Ag2In3 (space group P-3m1, no. 164) by r²SCAN -> V/N 22.9 Å³/atom
IrO2 (space group P42/mnm), -2.4% biaxial strain in the (001) plane by BLYP -> V/N 11.0 Å³/atom; vs experiment: unstrained IrO2 (P42/mnm): volume = 10.68 Å³/atom (diffraction)
RbLaO2 (space group R-3m) by WC -> V/N 19.2 Å³/atom; vs experiment: volume = 19.82 Å³/atom (diffraction)
rock-salt LaS, +2% biaxial strain in the (001) plane by PBEsol -> V/N 25.3 Å³/atom; vs experiment: unstrained LaS (Fm-3m): volume = 25.08 Å³/atom (diffraction)
hawleyite (CdS) by PET-OMAD-S (machine-learned potential) -> V/N 24.7 Å³/atom; vs experiment: volume = 24.81 Å³/atom (diffraction)
Pt (space group Fm-3m), +3% biaxial strain in the (001) plane by GFN1-xTB (tight binding) -> V/N 17.3 Å³/atom; vs experiment: unstrained Pt (Fm-3m): volume = 15.09 Å³/atom (diffraction)
CdGeN2 (space group R-3m, no. 166) by LDA -> V/N 10.7 Å³/atom
antifluorite Na2Se (space group Fm-3m, no. 225) by PBE -> V/N 27.3 Å³/atom; vs experiment: volume = 26.31 Å³/atom (diffraction)
Rb (space group Im-3m) by LDA -> V/N 77.4 Å³/atom; vs experiment: volume = 87.10 Å³/atom (5 K, diffraction)
InAl2NAs2 (space group I-4m2) by PBEsol -> V/N 19.0 Å³/atom
Pb2SeS (space group P4/mmm, no. 123) by LDA -> V/N 26.2 Å³/atom
YPt2 (space group Fd-3m, no. 227) by PET-OMat-S (machine-learned potential) -> V/N 18.9 Å³/atom; vs experiment: volume = 18.22 Å³/atom (diffraction)